Calculated properties

| crystal | space group | case | method | volume [Å³/atom] | measured |
|---|---|---|---|---|---|
| Hf₂₄ZrGe₇O₆₄ | P4̄2m | - | r2SCAN | 10.9 | - |
| SnNb(PO₄)₃ | R3c | - | r²SCANh | 14.3 | - |
| ZnAs₂ (zinc diarsenide) | P4₃2₁2 | - | HSE06 | 23.7 | ZnAs2 (P21/c): volume 23.29 Å³/atom (diffraction) |
| PdAsS | P2₁3 | - | r2SCAN | 17.9 | volume 17.56 Å³/atom (diffraction) |
| Ra3Bi2O | Cmcm | - | r²SCAN+rVV10 | 38.2 | - |
| Sc4AuGa3 | P4/mmm | - | r²SCAN+rVV10 | 18.7 | - |
| α-ScO(OH) | Pnma | - | r²SCAN+rVV10 | 9.8 | - |
| In4Se3S | P63mc | - | r²SCAN+rVV10 | 28.7 | - |
| Y₃InO₆ | R3̄ | - | r²SCAN+rVV10 | 14.4 | - |
| KZn4SbO7 | P63mc | - | r2SCAN | 12.5 | volume 12.50 Å³/atom (293 K, diffraction) |
| Sc2Rh5Sb | Pbam | - | r2SCAN | 15.6 | - |
| Ag₈BiGa₇Se₈S₈ | P1 | - | r²SCANh | 23.7 | - |
| La₃InTe₆ | Pnnm | - | r²SCAN+rVV10 | 33.1 | - |
| Mn₃TeO₆ (manganese orthotellurate) | R3̄ | - | r2SCAN | 12.0 | volume 12.11 Å³/atom (293 K, diffraction) |
| orthorhombic gadolinium nickelate | - | - | r2SCAN | 10.8 | - |
| Ce₂Mo₂C₃ | C2/m | - | r2SCAN | 15.2 | - |
| La3CoO7 | Cmcm | - | r²SCANh | 13.8 | - |
| Bi₃TeS₆ | P1̄ | - | r²SCAN+rVV10 | 26.5 | - |
| Ba₇Pt₅ | C2/m | - | r²SCAN+rVV10 | 34.5 | - |
| GeSiS4 | P21/c | - | r2SCAN | 27.8 | - |
| V2B3 | Cmcm | no spin | r2SCAN | 8.2 | V2B3 (Cmcm): volume 8.41 Å³/atom (diffraction) |
| Ba₂MgCu₂ | Immm | - | r2SCAN | 29.7 | - |
| SrIn2As2 | P63/mmc | - | r²SCAN+rVV10 | 28.1 | - |
| Sc11Ga20TcO48 | F222 | no spin | r2SCAN | 10.6 | - |